First-principles data

At the v2-sregTM level, Cu2NiIrSc4 in R-3m shows a DOS within ~0.4 eV of EF of 0.674 states/eV per atom.
According to GGA-PBEsol, a Li atom occupying a Mg lattice site in In9Mg2Sr in P4/mmm (1 of 8 replaced) has a DOS within ~0.4 eV of EF of 0.419 states/eV per atom.
According to HSE, Sr5Ga2Al3Sn in P-6m2 has a DOS within ~0.4 eV of EF of 0.290 states/eV per atom.
According to vdW-DF2, a Ru atom occupying a Rh lattice site in Al4IrRh in P4/mmm (1 of 4 replaced) has a DOS within ~0.4 eV of EF of 0.321 states/eV per atom.
According to v2-sregTM, Ga3Al3Ag2Ca2 in C2 has a DOS within ~0.4 eV of EF of 0.328 states/eV per atom.
According to r²SCAN+SOC, a neutral Sc-site vacancy (next to 3 Al, 7 Ga and 3 Pt) in AlGa3Pt2Sc2 in Cm (32-site supercell) has a DOS within ~0.4 eV of EF of 0.436 states/eV per atom.
According to LDA, a Ti atom occupying a Hf lattice site in Pd4HfCa3 in P4/mmm (1 of 4 replaced) has a DOS within ~0.4 eV of EF of 0.536 states/eV per atom.
According to GGA-PBEsol, a neutral Ir-on-Co antisite in Ga4CoIr2 in R-3m (28-site supercell) has a DOS within ~0.4 eV of EF of 0.527 states/eV per atom.
At the GGA-PBEsol level, PtSn2Ti6 in P-62m shows a DOS within ~0.4 eV of EF of 1.041 states/eV per atom.
At the GGA-PBEsol level, a neutral Mn interstitial in TiMnGaC in P63mc (32-atom cell) shows a DOS within ~0.4 eV of EF of 0.618 states/eV per atom, a spin polarisation near the Fermi level of 4.13 % and a maximum spin magnetic moment on a single atom of 1.257 μB.
At the AM05 level, Ta2MoZnGa in Pmc21 shows a DOS within ~0.4 eV of EF of 0.371 states/eV per atom.
According to r²SCAN, a Pd atom occupying a Ru lattice site (14-fold site) in Al4AuRu3 in Pmmm (1 of 12 replaced) has a DOS within ~0.4 eV of EF of 0.212 states/eV per atom.
At the HSE level, Ag substituting for Pd (next to 8 Pd and 4 Ta) in TaPd7 in C2/m (1 in 28) shows a DOS within ~0.4 eV of EF of 0.308 states/eV per atom.
At the LDA level, Mn substituting for Ti in TiCoSi in P-62m (16.7% Mn) shows a DOS within ~0.4 eV of EF of 0.797 states/eV per atom, a spin polarisation near the Fermi level of -4.97 %, a total magnetic moment per cell of 2.232 μB and a maximum spin magnetic moment on a single atom of 1.759 μB.
According to r²SCAN, a Ga atom occupying a Ge lattice site (next to 6 Hf and 3 Pd) in PdHfGe in P31m (1 of 9 replaced) has a DOS within ~0.4 eV of EF of 0.423 states/eV per atom.
Experiment gives Co3B (Pnma) an ordered moment of 1.116 μB (for Co, saturation magnetization). At the HISS level, Co3B in I-42m shows a DOS within ~0.4 eV of EF of 0.157 states/eV per atom, a spin polarisation near the Fermi level of 5.39 % and a maximum spin magnetic moment on a single atom of 1.955 μB.